DFT results

DFT (PBEsol) predicts that AgLiH2O2 [Pm] (at 8 GPa) has a volume of 8.7 Å³ per atom.
DFT (PBEsol) predicts that Ge3Si3N8 [P-6, #174] (+2% strain applied along the [0001] axis) has a volume of 11.5 Å³ per atom.
Experimentally, LaGa2 (P6/mmm) has a volume of 23.72 Å³/atom (293 K, diffraction). DFT (PBE) predicts that LaGa2 [P6/mmm, #191] has a volume of 24.3 Å³ per atom.
SevenNet-l3i5 (machine-learned potential) predicts that GeBiSbTe4 [P2] (-1.2% biaxial strain in the (001) plane) has a volume of 33.6 Å³ per atom.
Experimentally, unstrained Si3N4 (P63/m) has a volume of 10.39 Å³/atom (200 K, diffraction). GFN1-xTB (tight binding) gives willemite-II silicon nitride (-1% strain applied along the [111] axis) a volume of 10.4 Å³ per atom.
SevenNet-l3i5 (machine-learned potential) predicts that LaFeO2S [P4/mmm, #123] has a volume of 14.8 Å³ per atom.
PET-OMAD-S (machine-learned potential) gives Si7C3 [R3m, #160] ((0001) biaxial strain, ε = +0.75%) a volume of 13.5 Å³ per atom.
DFT (PBEsol) predicts that sulvanite-type Cu3VTe4 [P-43m] has a volume of 24.4 Å³ per atom.
PET-MAD-S 1.6 (machine-learned potential) predicts that Li4CuInSn2 [R-3m] has a volume of 17.3 Å³ per atom.
As measured, KLuS2 (R-3m) at ambient pressure has a volume of 24.61 Å³/atom (301 K, diffraction). DFT-LDA gives KLuS2 [R-3m] (at 1 GPa) a volume of 22.6 Å³ per atom.
rev-vdW-DF2 predicts that PtPdTe2S2 [Pm, #6] has a volume of 20.7 Å³ per atom.
Experiment gives YAlO3 (P63/mmc) a volume of 12.34 Å³/atom (diffraction). DFT (PBE) predicts that hexagonal yttrium orthoaluminate [P6_3/mmc, #194] has a volume of 12.0 Å³ per atom.
As measured, ThGa (Pnma) has a volume of 25.58 Å³/atom (diffraction). DFT-LDA gives ThGa [Cmcm, #63] a volume of 24.2 Å³ per atom.
SevenNet-l3i5 (machine-learned potential) gives Hf2ZrTiO8 [P-4m2] a volume of 11.1 Å³ per atom.
In experiments on unstrained GaP (F-43m), the volume is 20.24 Å³/atom (diffraction). PET-OMAD-S (machine-learned potential) gives wurtzite gallium(III) phosphide ((0001) biaxial strain, ε = -1.5%) a volume of 19.6 Å³ per atom.
As measured, GeO2 (P42/mnm) has a volume of 9.26 Å³/atom (diffraction). rigid-ion Morse (force field) predicts that rutile germania has a volume of 9.4 Å³ per atom.
PBE+U gives LiMn4Fe3O12 [Im-3] a volume of 10.2 Å³ per atom.
PW91 predicts that TaInS2 [P-6m2, #187] has a volume of 21.7 Å³ per atom.
PET-MAD-S 1.6 (machine-learned potential) gives Cs2HfWCl6 [P-3m1, #164] a volume of 27.3 Å³ per atom.
Measurements on unstrained Al4C3 (R-3m) find a volume of 11.42 Å³/atom (diffraction). MACE-MPA-0 (machine-learned potential) predicts that rhombohedral aluminium carbide (+2.4% strain applied along the [1-100] axis) has a volume of 11.8 Å³ per atom.
DFT-LDA predicts that Sn2ZrTiO4S2 [I4mm, #107] has a volume of 16.3 Å³ per atom.
rVV10 predicts that RuNbS4 [P-6m2, #187] has a volume of 19.1 Å³ per atom.
PET-MAD-S 1.6 (machine-learned potential) predicts that CuGaSeTe [I2_12_12_1, #24] ((001) biaxial strain, ε = +3%) has a volume of 25.1 Å³ per atom.
MACE-MPA-0 (machine-learned potential) gives Bi4O4TeSe [Cmmm] (+2% uniaxial strain along [010]) a volume of 20.1 Å³ per atom.
Measurements on ThGa2 (I41/amd) find a volume of 22.10 Å³/atom (diffraction). DFT (PBEsol) predicts that ThGa2 [I4_1/amd, #141] has a volume of 21.6 Å³ per atom.
Experiment gives GaN (P63mc) a volume of 11.52 Å³/atom (diffraction). r2SCAN meta-GGA gives GaN (gallium(III) nitride) a volume of 11.4 Å³ per atom.
DFT (PBE) predicts that MnV2CSn [P4/mmm, #123] has a volume of 13.2 Å³ per atom.
SevenNet-0 (machine-learned potential) predicts that Sr2ZrRuO6 [I4/m, #87] (+3.6% strain applied along the [100] axis) has a volume of 13.6 Å³ per atom.
When unstrained AlCu (C2/m) is measured, the volume is 14.03 Å³/atom (diffraction). DFT-LDA gives eta2-AlCu [C2/m, #12] (+3% strain applied along the [001] axis) a volume of 13.5 Å³ per atom.
DFT (PBEsol) gives TiV2NbO8 [Pm, #6] a volume of 16.4 Å³ per atom.
DFT-LDA predicts that WReTe4 [P-6m2] has a volume of 23.9 Å³ per atom.
DFT (PBEsol) gives BaSrTi2O6 (BST50) [P4mm, #99] (-0.8% strain applied along the [110] axis) a volume of 12.2 Å³ per atom.